MoPt2-type VPt2 (Immm), (010) surface, 3.8 Å film
functional: PBE
E_vac − E_F: 5.50 eV

Sb2SeTe2 (R3m), neutral Se vacancy, 35-atom cell, from the pure elements
functional: MACE-MPA-0+D3(BJ) (machine-learned potential)
formation enthalpy: 1.32 eV

In₂GaP₃ (Cm)
functional: LDA
orientationally averaged effective hole mass (harmonic average): 0.140 m_e

CdHgSeTe(112̄0) (P3m1), film thickness 9.1 Å
functional: r2SCAN
mean nearest-neighbour distance: 2.661 Å
vertical distance between the film's topmost and bottommost nuclei: 7.487 Å
smallest interatomic separation: 2.586 Å

ordered Ge₀.₂₅Si₀.₇₅O₂ (Cmmm), Ag-on-Si substitution (Ag_Si) (site 2 of 2), site fraction 1/6
functional: PBE
substitution energy E_sub: 10.11 eV

ordered MgS₀.₅Te₀.₅(112̄0) (P3m1), film thickness 4.3 Å
functional: PBEsol
electron affinity: 3.18 eV

germanium monosulfide (R3m), neutral Cu interstitial defect (Cuᵢ), 32-atom cell, S-rich growth conditions
functional: PBEsol
remark: doubtful
formation enthalpy: 1.55 eV

Pb2SSe (C2/m)
functional: HSE06@PBE
calculated E_g (direct): 0.481 eV
measured: PbS0.5Se0.5 (alloy, Fm-3m): band gap = 0.33 eV (300 K)

Ge₂BiSbTe₅(010) (Cm), film thickness 6.1 Å
functional: PBE
calculated E_g (direct): 0.823 eV

rock-salt MgS (Fm-3m), (110) surface, 5.5 Å film
functional: r2SCAN+D3(BJ)
IP: 4.86 eV

GaCCl (P-3m1), neutral Cl-on-C antisite, 24-atom cell, from the pure elements
functional: LDA
remark: doubtful: it includes the strain energy of another functional's geometry
formation enthalpy: 0.07 eV

WSTe (P3̄m1)
functional: PBE
remark: doubtful: the gap is so narrow that the bands may be inverted
conduction-band effective mass: 0.69 m_e

In2GaAlN4 (P3m1), Si substituting for Al, 1 in 4
functional: PBEsol
substitution energy E_sub: 1.47 eV

AgReO4 (I41/a), (001) surface, 8.5 Å film
functional: BLYP
remark: doubtful: it includes the strain energy of another functional's geometry
E_surf: -0.02 J m⁻²

praseodymium(III) oxide(0001) (P3̄m1), film thickness 5.9 Å
functional: PBE
magnetic moment per atom: 0.80 μB/atom

BiSbSeTe₂ (P2₁/m), ultrathin sheet, 1L
functional: PBE+D3(BJ)
IP: 5.11 eV

HfTi₃Si₃Ge (Pm)
functional: LDA
remark: doubtful: it includes the strain energy of another functional's geometry
E_f: -0.81 eV atom⁻¹

WMoTe4 (C2/m), sheet, 1 layer
functional: RPBE
calculated bandgap: 1.11 eV

lithium hydride (Fm3̄m), neutral Li vacancy (V_Li), 54-atom cell, Li-rich growth conditions
functional: LDA
formation enthalpy: 3.23 eV

A15 trimolybdenum silicide
functional: r2SCAN
density of states within about 0.4 eV of the Fermi energy: 0.461 states/eV per atom

Si₃Ge₂Sn(112̄0) (P3m1), 6.0-Å-thick slab passivated with hydrogen
functional: HSE06@PBE
calculated bandgap: 2.10 eV

In (R-3m), (10-11) surface, 5.8 Å film
functional: RPBE
remark: doubtful: it includes the strain energy of another functional's geometry
E_surf: 0.21 J m⁻²
measured: In (I4/mmm): mean surface energy = 0.6 J/m²

BaCa2PbO (P4/mmm)
functional: SevenNet-l3i5 (machine-learned potential)
incompressibility: 34 GPa

CoNi₂Si₆ (P3̄m1)
functional: PBEsol
average volume per atom: 12.7 Å³/atom

AlB₅P₅N (P31m)
functional: PBEsol+D3
orientationally averaged effective hole mass (harmonic average): 0.384 m_e

TiNbCN(112̄0) (R3m), film thickness 6.2 Å
functional: vdW-DF-C09
calculated bandgap: 0.00 eV

Ta₃Nb₃V₂N₈ (P3m1), B-on-N substitution (B_N) (site 7 of 8), x_B = 12.5%
functional: PBEsol
a-axis length: 2.885 Å
lattice constant c: 23.05 Å
mean dopant–neighbour distance over the 6 closest atoms: 2.409 Å
ΔV_atom/V_atom: 2.444 %

MnP-type platinum silicide(001), film thickness 6.0 Å
functional: RPBE
density of states within about 0.2 eV of the Fermi energy: 0.524 states/eV per atom

Ta₂NbMo₄ (Fmm2), W-on-Mo substitution (W_Mo) (site 3 of 4), x_W = 12.5%
functional: PBE
a-axis length: 3.211 Å
lattice parameter b: 4.609 Å
lattice constant c: 31.72 Å
mean dopant–neighbour distance over the 14 closest atoms: 2.965 Å
ΔV_atom/V_atom: 0.100 %

tetragonal tungsten disilicide(001), film thickness 15.7 Å
functional: PBEsol
mean nearest-neighbour distance: 2.571 Å
vertical distance between the film's topmost and bottommost nuclei: 14.22 Å
smallest interatomic separation: 2.538 Å

D024 HfPd3 (P63/mmc)
functional: r2SCAN
density of states within about 0.4 eV of the Fermi energy: 0.149 states/eV per atom

RhNiAs(100) (P4/nmm), film thickness 7.1 Å
functional: r2SCAN
remark: doubtful: it includes the strain energy of another functional's geometry
E_surf: 1.65 J m⁻²